Simulation summary

When unstrained ScB2 (P6/mmm) is measured, the band gap is 0 eV (a metal, no gap). According to DFT-PBEsol, AlB2-type scandium diboride (ε_biax = +1.6% in the (0001) plane, all other strains zero) has a calculated VBM–CBM gap of 0.00 eV.
Experimentally, unstrained CdSnO3 (ilmenite, R-3) has a band gap of 3.07 eV. According to GW (G0W0@PBE), rhombohedral cadmium metastannate (-1.5% [11-20] uniaxial strain) has a calculated VBM–CBM gap of 2.34 eV.
At the DFT-PBEsol level, K2RuClBr5 [I4mm] shows a calculated VBM–CBM gap of 0.00 eV.
When Sn3SSe5 (alloy, P-3m1) is measured, the optical gap is 1.41 eV (300 K, piezoreflectance). At the r²SCAN0 level, Sn3SSe5 [P3m1] shows a calculated VBM–CBM gap of 1.79 eV.
According to DFT-HSE06, SrZn2Al2 [I4/mmm] (using the LaZn2Al2 cell parameters) has a calculated VBM–CBM gap of 0.00 eV.
According to DFT-HSE06, Ba2OsBiO6 [R-3] (at 3 GPa) (remark: not the ground state) has a calculated VBM–CBM gap of 2.16 eV.
According to PBEsol+DMFT, ZnRh2 [Fd-3m] has a calculated VBM–CBM gap of 0.00 eV.
When W (Pm-3n) is measured, the band gap is 0 eV (β, a metal, no gap). At the HISS level, W [Pm-3n] shows a calculated VBM–CBM gap of 0.00 eV.